Simulation summary

DFT (LDA) run on LuYO3 [P3m1], on the lattice of LaYO3 finished: lowest optical phonon frequency at Γ (imaginary shown as negative) = 88.70 1/cm, orientationally averaged electronic relative permittivity ε_r,∞ = 4.419, long-wavelength refractive index n_∞ averaged over polarisation directions = 2.102, refractive index difference n_e − n_o = -0.014
DFT-PBE run on Zr2Ta3C5 [C2/m] (remark: doubtful: it includes the strain energy of another functional's geometry) finished: formation enthalpy = -0.82 eV/atom
rev-vdW-DF2 run on LiO₈ [C2/m, No. 12] finished: density of states N(E) averaged over approximately E_F ± 0.2 eV = 0.359 states/eV per atom
HSE06@PBE run on moganite (SiO₂), uniaxial [001] strain of +2% finished: theoretical direct gap E_g,dir = 7.923 eV; vs experiment: unstrained SiO2 (P42/mnm): optical gap 8.75 eV (single crystal, 290 K, optical absorption threshold)
DFT (LDA) run on Sn₂CdGeO₄ [Cm, No. 8] finished: theoretical direct gap E_g,dir = 0.715 eV
DFT (r2SCAN) run on HfPdO₃ [R-3, No. 148], uniaxial [0001] strain of +3% finished: volume per atom = 12.7 Å³ per atom
SevenNet-0 (machine-learned potential) run on Au2SiPSb [Amm2] finished: formation enthalpy = 0.09 eV/atom
PET-OMat-S (machine-learned potential) run on Pt3IrSi4 [Pm] (remark: without LO-TO splitting) finished: maximum zone-center phonon frequency (no LO-TO splitting) = 423 1/cm
DFT-PBEsol run on Nb₂Ta₂HfN₅ [I4mm, No. 107], -0.75% (001) biaxial strain finished: lattice parameter a = 3.074 Å, lattice constant c = 22.40 Å, mass density = 12.50 g/cm³, nearest-neighbor distance averaged over all atoms = 2.173 Å, distance from nitrogen to the closest atom in its first coordination shell = 2.142 Å, largest N–ligand distance in the first coordination shell = 2.389 Å
PET-OMat-S (machine-learned potential) run on Zn₃CdS₃Se [R3m, No. 160], uniaxial [0001] strain of -1.5% finished: volume per atom = 22.3 Å³ per atom
PET-MAD-S 1.6 (machine-learned potential) run on CaCd4La [F-43m] finished: lowest optical phonon frequency at Γ (imaginary shown as negative) = 69.29 1/cm
DFT-PBEsol run on cubic Ca₃PCl₃ finished: static ε_r = 10.4